At the DFT-r2SCAN level, CaTeO4 (P2/c) (remark: without LO-TO splitting) shows a highest Γ-point phonon frequency of 806 cm^-1. According to DFT-HSE06, W2GaC (P63/mmc) (at 3 GPa) (remark: without LO-TO splitting) has a highest Γ-point phonon frequency of 670 cm^-1. According to DFT-PBEsol, BeCdGe2As4 (I-4) (-2% [001] uniaxial strain) (remark: without LO-TO splitting) has a highest Γ-point phonon frequency of 481 cm^-1. At the HSE06+D3(BJ) level, TlClBr2 (P1) (remark: without LO-TO splitting) shows a highest Γ-point phonon frequency of 229 cm^-1. At the DFT-PBEsol level, TiRuFeGe (F-43m) (+3% strain along [001], no Poisson relaxation) (remark: without LO-TO splitting) shows a highest Γ-point phonon frequency of 262 cm^-1. According to DFT-r2SCAN, anti-ThCr2Si2-type Gd2BiO2 (remark: without LO-TO splitting) has a highest Γ-point phonon frequency of 508 cm^-1. At the DFT-PBEsol level, VAl2F4 (I4/mmm) (remark: without LO-TO splitting) shows a highest Γ-point phonon frequency of 593 cm^-1. According to PET-OMat-S (machine-learned potential), Ga3AlAsBi3 (Pmm2) (remark: without LO-TO splitting) has a highest Γ-point phonon frequency of 291 cm^-1. At the MACE-MPA-0 (machine-learned potential) level, L21 MnPd2In (remark: without LO-TO splitting) shows a highest Γ-point phonon frequency of 157 cm^-1. According to PET-OMat-S (machine-learned potential), Sn2SiC (P3m1) (-1% [0001] uniaxial strain) (remark: without LO-TO splitting) has a highest Γ-point phonon frequency of 507 cm^-1. According to DFT-r2SCAN, Na2YBiTe3Se (Pm) (remark: without LO-TO splitting) has a highest Γ-point phonon frequency of 181 cm^-1. At the DFT-r2SCAN level, TiSiC2 (P3m1) (pressurized to 9 GPa) (remark: without LO-TO splitting) shows a highest Γ-point phonon frequency of 781 cm^-1. According to DFT-r2SCAN, HfIrSn (F-43m) (remark: without LO-TO splitting) has a highest Γ-point phonon frequency of 157 cm^-1. At the HISS+SOC level, Be2Zn (Fd-3m) (remark: without LO-TO splitting) shows a highest Γ-point phonon frequency of 770 cm^-1. According to DFT-PBEsol, Rb4ClBr3 (Pm-3m) (-2.4% uniaxial strain along [110]) (remark: without LO-TO splitting) has a highest Γ-point phonon frequency of 100 cm^-1. According to DFT-PBEsol, CsSnF2Br (Cm) (+0.75% [010] uniaxial strain) (remark: without LO-TO splitting) has a highest Γ-point phonon frequency of 390 cm^-1. According to DFT-r2SCAN, LuO2 (P-1) (remark: without LO-TO splitting) has a highest Γ-point phonon frequency of 966 cm^-1. At the PET-OMAD-S+D3(BJ) (machine-learned potential) level, HI (Cmc21) (at 1 GPa) (remark: without LO-TO splitting) shows a highest Γ-point phonon frequency of 1235 cm^-1. At the DFT-r2SCAN level, EuCo2Ge2 (I4/mmm) (remark: without LO-TO splitting) shows a highest Γ-point phonon frequency of 293 cm^-1. According to DFT-r2SCAN, NaYSSe (R3m) (remark: without LO-TO splitting) has a highest Γ-point phonon frequency of 262 cm^-1. According to PET-MAD-S 1.6 (machine-learned potential), MgCdZnO3 (P3m1) (remark: without LO-TO splitting) has a highest Γ-point phonon frequency of 599 cm^-1. According to SevenNet-l3i5 (machine-learned potential), RbIBr2 (R-3m) (remark: without LO-TO splitting) has a highest Γ-point phonon frequency of 153 cm^-1. At the DFT-r2SCAN level, AlBiO4 (Cmmm) (remark: without LO-TO splitting) shows a highest Γ-point phonon frequency of 721 cm^-1. At the DFT-r2SCAN level, SnSiGe2 (Pm) (remark: without LO-TO splitting) shows a highest Γ-point phonon frequency of 384 cm^-1. According to PET-OMat-S (machine-learned potential), NbVB2 (Pmc2_1) (remark: without LO-TO splitting) has a highest Γ-point phonon frequency of 718 cm^-1. At the DFT-r2SCAN level, FrK4Br5 (Immm) (+2.4% uniaxial strain along [010]) (remark: without LO-TO splitting) shows a highest Γ-point phonon frequency of 142 cm^-1. When unstrained GaAs (F-43m) is measured, the highest zone-centre phonon is 267.5 cm⁻¹ (zone-centre TO phonon). According to DFT-PBEsol, SC16 GaAs (Pa-3) (+0.75% biaxial strain in the (111) plane) (remark: without LO-TO splitting) has a highest Γ-point phonon frequency of 245 cm^-1. According to DFT-PBEsol, Mg2SeTe (R-3m) (pressurized to 1 GPa) (remark: without LO-TO splitting) has a highest Γ-point phonon frequency of 308 cm^-1. At the DFT-PBEsol level, Cd2Zn3S3Se2 (Imm2) (biaxially strained by +2% in the (010) plane) (remark: without LO-TO splitting) shows a highest Γ-point phonon frequency of 298 cm^-1. Experimentally, unstrained BeO (bromellite, P63mc) has a highest zone-centre phonon of 1097 cm⁻¹ (Raman). At the DFT-r2SCAN level, BeO (F-43m) (+3% biaxial strain in the (001) plane) (remark: without LO-TO splitting) shows a highest Γ-point phonon frequency of 663 cm^-1. According to DFT-r2SCAN, Cu2ZnGeS2Se2 (Fmm2) (remark: without LO-TO splitting) has a highest Γ-point phonon frequency of 336 cm^-1. At the GFN1-xTB (tight binding) level, Al6PAs4Sb (P3m1) (with the lattice vectors of Ga6PAs4Sb) (remark: without LO-TO splitting) shows a highest Γ-point phonon frequency of 350 cm^-1.